DFT results

TiGa31Sb24As8 (space group P1, no. 1) / r²SCAN+rVV10 / atomic volume: 27.0 Å3/atom
BeGeN2 (space group Pna2_1, no. 33) / HSE06 / theoretical direct band gap: 5.10 eV / mass per unit volume: 4.99 g/cm3 / ΔE vs. competing phases: -150 meV per atom; vs observed: BeGeN2 (Pmc21): band gap = 4.9 eV (powder, diffuse reflectance)
Lu24Cu7MoO48 (space group P1, no. 1) / r²SCAN+U / atomic volume: 12.3 Å3/atom
ZnP2 (space group Imm2, no. 44) / r2SCAN / bulk modulus: 83 GPa; vs observed: ZnP2 (P43212): bulk modulus = 63.6 GPa (by ultrasound, on a single crystal)
polarite (PdBi) / r2SCAN / net spin moment: 0.00 μ_B/atom
NaPd2S3 (space group P-3m1), (0001) surface / r2SCAN / surface formation energy: 0.23 J/m^2
rutile-type OsO2 / r2SCAN / bulk modulus: 311 GPa
Ta4C2N (space group R-3m, no. 166), isolated Pd solute atom / r2SCAN / palladium heat of solution: 1.62 eV / enthalpy of dissolution per Pd atom at saturation: 2.05 eV / relaxation volume of the Pd solute: -0.5 Å^3
Sc2Ni3Ge5 (space group Cmc2_1, no. 36) / r2SCAN / mean energy for a set of vacant lattice sites: 0.00 eV
Hf3MnFe8 (space group R3m, no. 160) / r2SCAN / bulk modulus: 154 GPa
B19 MoIr (1 0 0) surface (space group Pmma, no. 51) / r2SCAN / E_vac − EF: 4.81 eV
LiPd7 (space group Fm-3m, no. 225) / r2SCAN (remark: the magnetic order is undecided) / largest atomic magnetic moment: 0.26 Bohr magnetons / μ_0M_s: 0.16 T / absolute value of the spin polarization at EF: 22 % / energy by which FM order is favored over the best competing order: 3 meV per magnetic atom